According to PBEsol, Mn4CoNi3 in Fmm2, No. 42 has a unit-cell parameter a of 4.950 Å, a lattice parameter b of 7.933 Å, a c-axis length of 8.702 Å, a volumetric mass density of 8.841 g/cm3 and a mean nearest-neighbor separation of 2.444 Å.
At the PBEsol level, HfFe2Pd9 in P4/mmm, No. 123 (+1% biaxial strain in the (110) plane) shows a unit-cell parameter a of 3.884 Å, a c-axis length of 11.71 Å, a volumetric mass density of 11.73 g/cm3, a mean nearest-neighbor separation of 2.717 Å, a minimum first-shell coordination distance d_min of Fe of 2.707 Å and a d_max from Fe to its first coordination shell of 2.771 Å.
At the r2SCAN level, MgAg2SnS4 in P-42m, No. 111 shows a unit-cell parameter a of 5.647 Å, a c-axis length of 5.971 Å, a volumetric mass density of 4.247 g/cm3 and a mean nearest-neighbor separation of 2.458 Å.
At the HSE06 level, Al2SSe2 in I41md, No. 109 (-3.6% uniaxial strain along [110]) shows a unit-cell parameter a of 6.946 Å, a c-axis length of 11.30 Å, a volumetric mass density of 2.980 g/cm3, a mean nearest-neighbor separation of 2.285 Å, a minimum first-shell coordination distance d_min of S of 2.200 Å and a d_max from S to its first coordination shell of 2.200 Å.
According to r2SCAN, NbIr in P4/mmm, No. 123 has a unit-cell parameter a of 2.860 Å, a c-axis length of 3.876 Å, a volumetric mass density of 14.93 g/cm3, a mean nearest-neighbor separation of 2.801 Å, a minimum first-shell coordination distance d_min of Nb of 2.801 Å and a d_max from Nb to its first coordination shell of 2.860 Å. As measured, it has a = 2.848, c = 3.863 Å (diffraction) and a density of 15.2 g/cm³ (L1_0).
At the r2SCAN level, MgZnSn2P4O16 in C2/m shows a unit-cell parameter a of 15.11 Å, a lattice parameter b of 5.275 Å, a c-axis length of 7.913 Å, a volumetric mass density of 4.274 g/cm3, a mean nearest-neighbor separation of 1.602 Å and a lattice parameter β (conventional cell) of 119.4 °.
At the r²SCAN+D3(BJ) level, HfTa2Te6 in C2/m, No. 12 (at 3 GPa) shows a unit-cell parameter a of 14.49 Å, a lattice parameter b of 3.700 Å, a c-axis length of 9.219 Å, a volumetric mass density of 9.277 g/cm3, a mean nearest-neighbor separation of 2.774 Å and a minimum first-shell coordination distance d_min of Hf of 2.805 Å.
According to HSE06, CuAgAl2Te4 in P1 (+2% biaxial strain in the (001) plane) has a unit-cell parameter a of 7.703 Å, a lattice parameter b of 7.702 Å, a c-axis length of 8.606 Å, a volumetric mass density of 5.081 g/cm3, a mean nearest-neighbor separation of 2.617 Å and a minimum first-shell coordination distance d_min of Al of 2.526 Å.
At the r²SCAN+rVV10 level, Ge3Bi2Se6 in R3m, No. 160 (at 1 GPa) shows a unit-cell parameter a of 3.946 Å, a c-axis length of 60.97 Å, a volumetric mass density of 6.724 g/cm3, a mean nearest-neighbor separation of 2.733 Å, a minimum first-shell coordination distance d_min of Se of 2.604 Å and a d_max from Se to its first coordination shell of 3.125 Å.
At the r2SCAN level, Cd3STe2 in Imm2 (-1% biaxial strain in the (001) plane) shows a unit-cell parameter a of 4.441 Å, a lattice parameter b of 13.33 Å, a c-axis length of 6.379 Å, a volumetric mass density of 5.492 g/cm3, a mean nearest-neighbor separation of 2.646 Å and a minimum first-shell coordination distance d_min of Cd of 2.549 Å.
According to rev-vdW-DF2, ThOI2 in R3m, No. 160 has a unit-cell parameter a of 4.034 Å, a c-axis length of 24.44 Å, a volumetric mass density of 7.260 g/cm3 and a mean nearest-neighbor separation of 2.825 Å.
According to r2SCAN, K2HfPoO6 in Fm-3m has a unit-cell parameter a of 8.194 Å, a volumetric mass density of 6.782 g/cm3 and a mean nearest-neighbor separation of 2.210 Å.